DFT results

tetragonal Mg2HfTiO6 in No. 123 by DFT-PBEsol => formation enthalpy -2.7 eV/atom
orthorhombic ZrPtSi2 in No. 26 by revPBE (remark: doubtful: it includes the strain energy of another functional's geometry) => formation enthalpy -0.5 eV/atom
tetragonal BeCdSn2P4 in No. 82 by r2SCAN+rVV10 => formation enthalpy -0.2 eV/atom
monoclinic Pd3Pt2NiSi3 in No. 6 by revTPSS (remark: doubtful: it includes the strain energy of another functional's geometry) => formation enthalpy -0.7 eV/atom
monoclinic Ir2PdZnB2 in No. 9 by PET-MAD-S 1.6 (machine-learned potential) => formation enthalpy -0.4 eV/atom
trigonal Sc3Ga2B4Al3N12 in No. 143 by DFT-PBEsol => formation enthalpy -1.0 eV/atom
YVAl6 in I4mm by PET-OMat-S (machine-learned potential) => formation enthalpy -0.3 eV/atom
orthorhombic MgY2NiCu in No. 65 by PET-OMat-S (machine-learned potential) => formation enthalpy -0.3 eV/atom
monoclinic In2PAs in No. 6 by LAK (remark: doubtful: it includes the strain energy of another functional's geometry) => formation enthalpy -0.4 eV/atom
trigonal GeSiCSn in No. 156 by SevenNet-l3i5 (machine-learned potential) => formation enthalpy 0.4 eV/atom
monoclinic In5Al3AsPSb6 in No. 6 by PET-OMat-S (machine-learned potential) => formation enthalpy -0.1 eV/atom
La4CuPtO8 in Cmmm by MACE-MPA-0 (machine-learned potential) => formation enthalpy -2.8 eV/atom
CaC2-type LaC2 by PET-OMat-S (machine-learned potential) => formation enthalpy -0.2 eV/atom [experiment: formation enthalpy = -17 kcal/mol (298 K)]
ilmenite-type LiTaO3 by DFT-PBEsol (remark: doubtful: it includes the strain energy of another functional's geometry) => formation enthalpy -2.8 eV/atom [experiment: LiTaO3 (rhombohedral, R3c): formation enthalpy = -1416 kJ/mol (powder, 298 K, oxide melt solution calorimetry with thermochemical cycle)]
monoclinic FeTaSe4 in No. 8, nanosheet, 1-layer slab by r2SCAN+rVV10 => formation enthalpy -0.5 eV/atom
tetragonal Nb2VCN2 in No. 139 by DFT-r2SCAN => formation enthalpy -1.0 eV/atom
PbSb2O6-type SrSb2O6 in No. 162 by r2SCAN+rVV10 => formation enthalpy -2.1 eV/atom
monoclinic MgSc in No. 12 by MACE-MPA-0 (machine-learned potential) => formation enthalpy 0.0 eV/atom
γ-CuI in F-43m by DFT-r2SCAN (remark: doubtful: it includes the strain energy of another functional's geometry) => formation enthalpy -0.3 eV/atom [experiment: formation enthalpy = -68.2 kJ/mol, or -0.353 eV/atom (298 K)]
monoclinic HfVSe4 in No. 10 by PBE+D3(BJ) => formation enthalpy -1.0 eV/atom
monoclinic Ga4Al2P5N in No. 5 by DFT-PBEsol => formation enthalpy -0.5 eV/atom
monoclinic Ge4AsS2Cl in No. 6 by rev-vdW-DF2 => formation enthalpy -0.3 eV/atom
trigonal SrGaAl2Si in No. 164 by DFT-PBE => formation enthalpy -0.2 eV/atom
orthorhombic Sn6SiGeO16 in No. 71 by DFT-PBEsol => formation enthalpy -1.8 eV/atom